Computed values

Q: What does r²SCAN+rVV10 give for tetragonal barium uranate in I4_1/a, #88?
A: The density is 7.94 g/cm³ and the cohesive energy is 6.51 eV/atom.
Experiment gives BaUO4 (orthorhombic, Pbcm) a density of 7.56 g/cm³ (298 K).

Task: estimate the VASP (PBEsol with hybrid band edges) result for a sample of ZnTe grown at 900 °C (anion share 0.1) with 10^17 Sb and 10^17.5 S dopant atoms per cubic centimeter.
Answer: log10 of the holes per cm³ 16.78, log10 of the compensating charge per cm³ 14.69 and supersaturation -0.730 eV

Q: What does HSE06 hybrid DFT give for orthorhombic lithium magnesium nitride in Pnma, #62?
A: The theoretical band gap is 3.48 eV.
Experiment gives LiMgN (alloy, Fm-3m) a band gap of 3.3 eV.

Task: estimate the r2SCAN meta-GGA result for tetragonal bismuth copper oxyselenide in P4/nmm, #129.
Answer: density 8.81 g/cm³, energy above competing phases -8 meV/atom and cohesive energy 3.61 eV/atom
As measured, it has a density of 8.9 g/cm³ (ZrCuSiAs type, 298 K, theoretical density from lattice parameters).